Computed values

crystal  symmetry  system  theory  remark  result  expt.
Au₂CuSn₃  C2/m  under biaxial strain of +0.5% in the (001) plane  DFT-LDA  -  calculated E_gap 0.00 eV  -
GeTi₂O₄  Fd3̄m  -  r²SCAN  -  magnetic moment per atom 0.28 Bohr magnetons per atom  -
zirconium(III) nitride  P6₃/mmc  -1% axial strain in the [0001] direction  r²SCAN  -  volume 12.5 A^3/atom  unstrained ZrN (Fm-3m): volume 11.99 Å³/atom (diffraction)
tungsten dinitride  P6̄m2  -1% axial strain in the [11̄00] direction  GGA-PBEsol  -  softest optical mode frequency at q = 0 (negative if unstable) 563.5 cm⁻¹; average high-frequency dielectric constant 13.63; mean long-wavelength refractive index 3.692  -
Co₂Pd  P3̄m1  under biaxial strain of -1% in the (0001) plane  MEAM (force field)  -  E(ε) − E(0) 2.804 meV per atom; average in-plane stress (tensile positive) -3.711 GPa  -
MnPt₂CoB₂  Cm  under biaxial strain of +2.4% in the (001) plane  GGA-PBEsol  -  lattice parameter a 7.680 Å; unit-cell edge length b 4.622 Å; c-axis lattice parameter 5.283 Å; ρ_calc 13.47 g/cc; ⟨dNN⟩ 2.144 Å; shortest bond length from B to its first coordination sphere 1.948 Å  -
Rb₃LiMnO₄  C2/c  -  PBE+U  -  volume 18.9 A^3/atom  -
Pt₂ZnAg  P4/mmm  under biaxial strain of -1% in the (001) plane  GGA-PBEsol  -  average in-plane stress (tensile positive) -2.011 GPa  -
copper chromium disulfide  R3m  -  GGA-PBEsol  without LO-TO splitting  top zone-centre optical mode 406 cm⁻¹  -
titanium(III) nitride  -  -  DFT-LDA  -  DOS within ~0.2 eV of EF 0.388 states/eV per atom; mean magnitude of the group velocity on the Fermi surface 7.545 10⁵ m/s  -
Ga₂AlSb₃  P3m1  -  GGA-PBE  -  volume 30.1 A^3/atom  -
AuSn₈Sb  C222  under biaxial strain of +3% in the (100) plane  r2SCAN+rVV10  -  calculated E_gap 0.00 eV  -
phenacite-type trigermanium tetranitride  -  -1.6% axial strain in the [0001] direction  DFT-LDA  -  calculated E_gap 1.87 eV  -
AuZnP3  C2/m  +1.5% uniaxial strain along [100]  GGA-PBEsol  -  DOS within ~0.2 eV of EF 0.237 states/eV per atom; E(ε) − E(0) 0.935 meV per atom; longitudinal stress in uniaxial tension (+) or compression (−) 1.282 GPa  -
monoclinic hafnium(IV) oxide  -  under biaxial strain of -2% in the (001) plane  GGA-PBE  -  average in-plane stress (tensile positive) -8.414 GPa  -
CdNiO₂  R3̄m  -  GGA-PBEsol  -  magnetic moment per atom 0.50 Bohr magnetons per atom  -
Ni₆Ge₂P  P6̄2m  external pressure of 6 GPa  DFT-LDA  -  DOS within ~0.2 eV of EF 0.208 states/eV per atom  -
Li₂Pt  P6₃/mmc  -  GGA-PBE  -  volume 14.0 A^3/atom  Li2Pt (P6/mmm): volume 13.52 Å³/atom (diffraction)
NiVSbO₆  Cc  using the NiVBiO₆ cell parameters  GGA-PBEsol  -  max. atomic spin moment ms 1.440 μ_B  -
Ba₂ZrTiO₆  Fm3̄m  external pressure of 5 GPa  DFT-LDA  -  average electron effective mass 0.58 m_0  -
RuIr3GeSi3  R3  -  GGA-PBEsol  -  ρ_calc 12.99 g/cc; ⟨dNN⟩ 2.493 Å; lattice parameter a 6.691 Å; c-axis lattice parameter 8.255 Å; mean distance between the iridium site and the 13 closest atoms 2.721 Å  -
TaW4N5  P-6m2  -  GGA-PBEsol  -  formation enthalpy -0.50 eV per atom  -
TaCo₂Al  P4/mmm  -  r²SCAN  -  DOS within ~0.2 eV of EF 0.698 states/eV per atom; mean magnitude of the group velocity on the Fermi surface 3.861 10⁵ m/s  -
yttrium sesquioxide  P2₁/m  under biaxial strain of -0.75% in the (010) plane  GLLB-SC  -  reciprocal of the direction-averaged inverse hole effective mass 1.387 m_0  -
RbScNb₂O₆  I4̄2m  -  GGA-PBEsol  -  formation enthalpy -2.61 eV per atom  -
Sr₂ZrPbO₆  P4/m  using the Sr₂ZrSnO₆ cell parameters  GGA-PBEsol  -  calculated E_gap 1.83 eV  -
nickelous bromide  -  isolated sheet  DFT-LDA  -  max. atomic spin moment ms 1.284 μ_B  -
buetschliite (K₂CaC₂O₆)  -  under biaxial strain of -1% in the (0001) plane  GGA-PBE  -  calculated min. direct gap 4.342 eV  -
InFeO₃  R3̄c  -  GGA-PBE  -  magnetic moment per atom 0.47 Bohr magnetons per atom  -
CuAu-ordered InGaP2  P-4m2  -  HSE  -  calculated E_gap 1.64 eV  InGaP2 (phase not stated): band gap 1.8 eV
ordered Nb₀.₅Ta₀.₅C  P4/mmm  -  GGA-PBEsol  -  ρ_calc 11.28 g/cc; ⟨dNN⟩ 2.216 Å; lattice parameter a 3.146 Å; c-axis lattice parameter 4.431 Å; mean distance between the niobium site and the 6 closest atoms 2.222 Å  -
ordered Sn₀.₁₂₅Ge₀.₇₅Si₀.₁₂₅  Cm  under biaxial strain of +3% in the (001) plane  LAK  -  calculated E_gap 0.00 eV  -